Simulation summary

Compound	Space group	System	observed	Theory	Remark	Result
BiSb7P6Se2	Cm	-	-	PBEsol	-	volume 23.5 Å³/atom
Zr5S2Se8	P-1	-	-	r2SCAN	-	computed widest gap near the Fermi level 0.685 eV; computed gap between filled and empty levels 0.685 eV
ZnSc6Te2	P-62m	Ti_Sc defect (12-fold site), site fraction 1/18	-	r2SCAN	-	lattice constant a 7.708 Å; lattice constant c 3.854 Å; mean distance from the doped site to its 12 nearest neighbours 3.098 Å; change in volume per atom -1.120 %
V5Sn	Cmmm	(100) surface, 4.3 Å film	-	r2SCAN+D3(BJ)	-	work function 4.74 eV
Sc4TiAs5	I4/m	-	-	optB86b-vdW	-	density of states within about 0.4 eV of the Fermi level 0.367 states/eV per atom
NiSc7Cl12	R-3	Ca_Sc defect (next to 6 Cl), site fraction 1/14	-	MACE-MPA-0 (machine-learned potential)	-	substitution energy -1.21 eV
RhCs4O4	C2/m	-	-	HSE06	-	lattice constant a 10.49 Å; lattice constant b 6.721 Å; lattice constant c 6.812 Å; density 5.137 g/cm³; mean distance to the nearest neighbour 2.372 Å; β of the conventional cell 109.8 °
CoPd2Ni4	R3m	(11-20) surface, 6.4 Å film	-	PBEsol	-	mean distance to the nearest neighbour 2.400 Å; distance between the film's outermost nuclei 5.444 Å; shortest distance between two atoms 2.310 Å
Ag2Au4Ca	I4/mmm	v_Au (q = 0) defect, supercell of 28 atoms	-	r2SCAN+D3(BJ)	-	density of states within about 0.4 eV of the Fermi level 0.308 states/eV per atom
Cs2CuMnCl6	I4/mmm	(100) surface, 3.6 Å film	-	r2SCAN	-	computed band gap 0.97 eV
Sn4Co	Ccce	(010) surface, 11.5 Å thick	-	LDA	-	work function 4.28 eV
Cu3Mg2Ge	P63/mmc	Ni_Cu defect, site fraction 1/18	-	PBEsol	-	density of states within about 0.4 eV of the Fermi level 0.231 states/eV per atom
SnMg2SiN4	P21	As_N defect (site 4 of 4), site fraction 1/16	-	PBEsol	-	substitution energy 2.37 eV
BaSrAl4O8	Imm2	-	-	RS-DDH	-	computed widest gap near the Fermi level 7.706 eV; computed gap between filled and empty levels 7.706 eV
B2 zirconium cobalt	Pm-3m	-	-	PBEsol+DMFT	not the ground state	largest lasting moment of a d shell in the paramagnet 0.583 μB; largest instantaneous moment of a d shell 1.528 μB; mass enhancement of the quasiparticles 1.860
NbHfSeTe3	Pm	-	-	HSE06+D3(BJ)	-	density of states within about 0.4 eV of the Fermi level 0.400 states/eV per atom
Lu4Na4Se5S3	Cm	-	-	PET-OMAD-S (machine-learned potential)	-	transverse speed of sound in a polycrystal 2.108 km/s; elastic Debye temperature 244.3 K
CrTlO2Cl2	Pmm2	-	-	rVV10	-	computed gap between filled and empty levels 0.035 eV
Pt3LaB	Pm	-	-	r2SCAN	-	density of states within about 0.4 eV of the Fermi level 0.166 states/eV per atom
RhKCs2Cl6	Fm-3m	(110) surface, 7.4 Å thick	-	HSE06	-	mean distance to the nearest neighbour 2.639 Å; distance between the film's outermost nuclei 6.553 Å; shortest distance between two atoms 2.314 Å
uranyl fluoride	R-3m	-	volume = 16.03 Å³/atom (diffraction)	rVV10	-	volume 15.6 Å³/atom
NiCu6W	P4/mmm	-	-	EAM (force field)	-	volume 12.0 Å³/atom
Pt3Al	I4/mcm	-	-	HSE06	-	density of states within about 0.4 eV of the Fermi level 0.390 states/eV per atom
Sr3SSe2	Immm	-	-	r2SCAN	-	hole mass (harmonic mean over directions) 0.496 m_e